[PET-OMAD-S (machine-learned potential)] Be2ZnCu3 in P-3m1: cell volume per atom = 10.5 A^3/atom
[PBEsol] AlTiCN in P3m1: cell volume per atom = 10.9 A^3/atom
[LDA] M'-yttrium orthotantalate in P2/c: cell volume per atom = 11.8 A^3/atom; vs experiment: volume = 12.22 Å³/atom (diffraction)
[PBEsol] fluorite-type PtSn2, ε_[111] = -1.5%, uniaxial: cell volume per atom = 22.3 A^3/atom; vs experiment: unstrained PtSn2 (Fm-3m): volume = 22.19 Å³/atom (diffraction)
[PET-OMAD-S (machine-learned potential)] hexagonal ReB2 in P63/mmc: cell volume per atom = 9.0 A^3/atom; vs experiment: volume = 9.08 Å³/atom (diffraction)
[PBEsol] Ti2InC MAX phase, +1% equibiaxial strain in (0001): cell volume per atom = 14.9 A^3/atom
[r²SCAN] lithium zinc phosphide in F-43m: cell volume per atom = 15.5 A^3/atom; vs experiment: volume = 16.08 Å³/atom (diffraction)
[PBEsol] sphalerite zinc monoselenide: cell volume per atom = 22.3 A^3/atom; vs experiment: volume = 22.55 Å³/atom (diffraction)
[PET-MAD-S 1.6 (machine-learned potential)] Ca2ZnN2 in I4/mmm, +1.6% equibiaxial strain in (001): cell volume per atom = 16.4 A^3/atom; vs experiment: unstrained Ca2ZnN2 (I4/mmm): volume = 16.26 Å³/atom (diffraction)
[PET-OMat-S (machine-learned potential)] TiTaIr2 in P4/mmm: cell volume per atom = 15.6 A^3/atom
[r²SCAN] D022 TiAl3 in I4/mmm: cell volume per atom = 15.6 A^3/atom
[PBEsol] GeSi3 in P3m1, +1.6% equibiaxial strain in (0001): cell volume per atom = 21.3 A^3/atom
[MACE-MPA-0 (machine-learned potential)] hcp zinc metal: cell volume per atom = 15.2 A^3/atom; vs experiment: volume = 15.21 Å³/atom (diffraction)
[PBEsol] half-Heusler LuNiSb in F-43m: cell volume per atom = 19.7 A^3/atom; vs experiment: volume = 20.04 Å³/atom (diffraction)
[PBEsol] Na4ClF3 in Pm-3m: cell volume per atom = 15.4 A^3/atom
[r²SCAN] Cd2BeSeTe2 in I-4m2: cell volume per atom = 28.7 A^3/atom
[PET-OMat-S (machine-learned potential)] IrAl3 in P63/mmc: cell volume per atom = 15.6 A^3/atom
[MACE-MPA-0 (machine-learned potential)] CaSTe4 in Cmcm: cell volume per atom = 37.2 A^3/atom
[PET-OMAD-S (machine-learned potential)] GaAlN2 in P3m1: cell volume per atom = 10.9 A^3/atom
[PBE] t-zirconium(IV) oxide: cell volume per atom = 11.5 A^3/atom; vs experiment: volume = 11.13 Å³/atom (diffraction)
[PBEsol] B2 TaMo: cell volume per atom = 16.3 A^3/atom
[PBEsol] Hg2SeS in P-4m2: cell volume per atom = 27.2 A^3/atom
[PBEsol] hexagonal diamond elemental silicon in P63/mmc: cell volume per atom = 20.0 A^3/atom; vs experiment: Si (Fd-3m): volume = 20.02 Å³/atom (diffraction)
[PET-OMat-S (machine-learned potential)] LiBeSb in P4/nmm: cell volume per atom = 18.0 A^3/atom; vs experiment: LiBeSb (P63mc): volume = 16.78 Å³/atom (diffraction)
[RPBE] NiAl2 in P-3m1: cell volume per atom = 14.2 A^3/atom
[PBE] alpha-scandium, ε_[0001] = -4.5%, uniaxial: cell volume per atom = 23.9 A^3/atom; vs experiment: unstrained Sc (P63/mmc): volume = 24.97 Å³/atom (diffraction)
[WC] tetragonal lanthanum carbide in I4/mmm, +2.4% equibiaxial strain in (001): cell volume per atom = 17.4 A^3/atom; vs experiment: unstrained LaC2 (I4/mmm): volume = 16.95 Å³/atom (diffraction)
[PBEsol] GeSiC2 in R3m, +1.6% biaxial strain in the (0001) plane: cell volume per atom = 11.9 A^3/atom
[PBEsol] RbO3Br in R3m: cell volume per atom = 17.6 A^3/atom
[PBE] cubic boron nitride, -0.5% equibiaxial strain in (111): cell volume per atom = 5.9 A^3/atom; vs experiment: unstrained BN (F-43m): volume = 5.91 Å³/atom (diffraction)
[r²SCAN] Pd2CuIn in P-6m2: cell volume per atom = 16.0 A^3/atom
[PET-OMat-S (machine-learned potential)] HgZnAs in F-43m: cell volume per atom = 23.3 A^3/atom